Task: estimate the r2SCAN result for PtLa₅Si₄ in Cmcm, orthorhombic.
Answer: V/N 25.9 Å³ per atom

Q: What does r2SCAN give for Be₂Ru in P6̄2m, hexagonal?
A: The V/N is 10.5 Å³ per atom.

Task: estimate the r2SCAN+rVV10 result for RbF·2H₂O in I4mm, tetragonal.
Answer: V/N 10.9 Å³ per atom

Q: What does r2SCAN give for Co2NiCu2 in R-3m?
A: The V/N is 11.0 Å³ per atom.

Task: estimate the HSE06 result for tetragonal strontium magnesium molybdate.
Answer: V/N 12.2 Å³ per atom
In the lab, Sr2MgMoO6 (P-1) shows a volume of 12.27 Å³/atom (diffraction).

Q: What does r2SCAN+rVV10 give for Ac₂Ba₄GeTe₅ in P3̄m1, trigonal?
A: The V/N is 40.6 Å³ per atom.

Task: estimate the r2SCAN result for Rb3ScAs2O6 in P-3m1.
Answer: V/N 17.6 Å³ per atom

Task: estimate the r2SCAN+rVV10 result for AlRbGe₂O₆ in Cmcm, orthorhombic.
Answer: V/N 14.1 Å³ per atom

Task: estimate the r2SCAN+U result for TiNi₃Li₂O₆ in Fmmm, orthorhombic.
Answer: V/N 9.0 Å³ per atom

Task: estimate the r2SCAN result for UCd₂F₇ in I4/mmm, tetragonal.
Answer: V/N 12.7 Å³ per atom

Q: What does r2SCAN give for Pd8B in P-3m1?
A: The V/N is 14.3 Å³ per atom.

Q: What does r2SCAN give for Os₃Hf₃Si₂As in P6̄, hexagonal?
A: The V/N is 15.8 Å³ per atom.

Q: What does r2SCAN give for Cu₂HoSi₂ in I4/mmm, tetragonal?
A: The V/N is 15.4 Å³ per atom.

Task: estimate the r2SCAN result for Ga₂Y in P6/mmm, hexagonal.
Answer: V/N 20.8 Å³ per atom
Experiment gives it a volume of 21.05 Å³/atom (diffraction).

Task: estimate the r2SCAN result for Pt₂SrAs₂ in P2₁/c, monoclinic.
Answer: V/N 20.0 Å³ per atom

Task: estimate the r2SCAN+rVV10 result for platinum(II) iodide (PtI₂) in P1̄, triclinic.
Answer: V/N 32.9 Å³ per atom

Q: What does r2SCAN give for CoYLiH₅ in P4/nmm, tetragonal?
A: The V/N is 9.5 Å³ per atom.

Q: What does r2SCAN give for CsErCdTe3 in Cmcm?
A: The V/N is 37.9 Å³ per atom.
Experiment gives it a volume of 36.59 Å³/atom (293 K, diffraction).

Task: estimate the r2SCAN result for MnMg₂N₃ in Cmc2₁, orthorhombic.
Answer: V/N 11.7 Å³ per atom

Task: estimate the r2SCAN+rVV10 result for Re₂Gd₂I in P6₃/mmc, hexagonal.
Answer: V/N 26.2 Å³ per atom

Q: What does r2SCAN give for sodium gallium hydride (NaGaH₄) in Cmcm, orthorhombic?
A: The V/N is 13.7 Å³ per atom.
In the lab, it shows a volume of 13.32 Å³/atom (diffraction).

Task: estimate the r2SCAN result for barium yttrium oxide (BaY₂O₄) in Pnma, orthorhombic.
Answer: V/N 15.6 Å³ per atom

Task: estimate the r2SCAN+rVV10 result for AlHg₂AgS₄ in I4̄2m, tetragonal.
Answer: V/N 23.2 Å³ per atom

Task: estimate the PBE result for TiTa4SiC4 in P3m1 (no spin).
Answer: V/N 12.1 Å³ per atom